{"formula": "GaAl₄BAs₆", "sg": "P3m1, #156", "xc": "LAK", "cell volume per atom [Å3/atom]": 22.1}
{"formula": "fcc iridium", "case": "+1.5% biaxial strain parallel to (110)", "xc": "GFN1-xTB (tight binding)", "cell volume per atom [Å3/atom]": 15.5, "observed": "unstrained Ir (Fm-3m): volume = 14.15 Å³/atom (diffraction)"}
{"formula": "TaPt₂Ni", "sg": "I4/mmm, #139", "case": "+2% uniaxial strain parallel to [001]", "xc": "PBEsol", "cell volume per atom [Å3/atom]": 14.4}
{"formula": "MgPd₅Al₄", "sg": "P4/mmm, #123", "case": "-3% biaxial strain parallel to (100)", "xc": "OFR2", "cell volume per atom [Å3/atom]": 14.2}